DFT results

Compound	Symmetry	Case	expt.	Theory	Remark	Result
TaSiC<sub>2</sub>	R3m, rhombohedral	-	-	r2SCAN	without LO-TO splitting	highest Γ-point phonon frequency 730 1/cm
α-Ti	P63/mmc	+1.6% biaxial strain in the (0001) plane	-	WC	without LO-TO splitting	highest Γ-point phonon frequency 207 1/cm
Ag<sub>4</sub>BrCl<sub>3</sub>	Pm-3m, cubic	-	-	HSE06@PBE	-	calculated bandgap 2.01 eV
O3-type sodium cobalt oxide	-	-	highest zone-centre phonon 586.4 cm⁻¹ (alpha, three-layer hexagonal cell, powder, 300 K, Raman)	PET-OMAD-S (machine-learned potential)	without LO-TO splitting	highest Γ-point phonon frequency 579 1/cm
cubic cadmium(II) fluoride	-	at 3 GPa	-	WC	-	hole effective mass m<sub>h</sub>* harmonically averaged over directions 2.777 m_0
Sr<sub>3</sub>Al<sub>2</sub>Si<sub>2</sub>	Immm, orthorhombic	-	-	r2SCAN	-	E<sub>form</sub> -0.49 eV atom⁻¹
HfTiC2	P4/nmm	-	-	MACE-MPA-0 (machine-learned potential)	-	mean atomic volume 11.6 Å³ per atom
cubic aluminium phosphide	-	+1.6% biaxial strain in the (110) plane	unstrained AlP (zincblende, F-43m): smallest direct gap 3.63 eV (at zone centre, extrapolated to 0 K)	PBE	-	calculated smallest direct gap 2.900 eV
zinc-blende InP	F-43m	-1% uniaxial strain along [111]	unstrained InP (F-43m): band gap 1.29 eV (298 K)	HSE06	-	calculated smallest direct gap 1.307 eV
LiBaF3	Pm-3m	-	-	PET-OMat-S (machine-learned potential)	-	mean atomic volume 13.3 Å³ per atom
cubic sodium antimonide	Fm-3m, cubic	-	-	PBE+SOC	-	hole effective mass m<sub>h</sub>* harmonically averaged over directions 0.109 m_0
AlBN<sub>2</sub>	R3m, rhombohedral	+3% biaxial strain in the (0001) plane	-	MS2	-	CBM effective mass 0.40 m_0
BeZn<sub>2</sub>S<sub>2</sub>Se	P3m1, trigonal	-	-	PET-OMat-S (machine-learned potential)	-	lowest ω<sub>opt</sub>(Γ) (< 0 if imaginary) 54.72 1/cm; average lattice thermal conductivity at 300 K 7.570 W/m·K; κ<sub>L</sub> (⊥ c, 300 K) 8.279 W/m·K; lattice contribution to the c-axis thermal conductivity at 300 K 6.151 W/m·K; directionally averaged lattice thermal conductivity at 300 K without isotope scattering 7.861 W/m·K
CuAu-ordered InGaP<sub>2</sub>	-	-	-	PET-OMAD-S (machine-learned potential)	-	mean atomic volume 22.7 Å³ per atom
NaCl-type scandium monosulfide	-	at 8 GPa	-	LDA	without LO-TO splitting	highest Γ-point phonon frequency 381 1/cm
gallium(III) arsenide	-	-	band gap 1.42 eV (sphalerite, 298 K)	HSE06@PBE	-	calculated bandgap 1.13 eV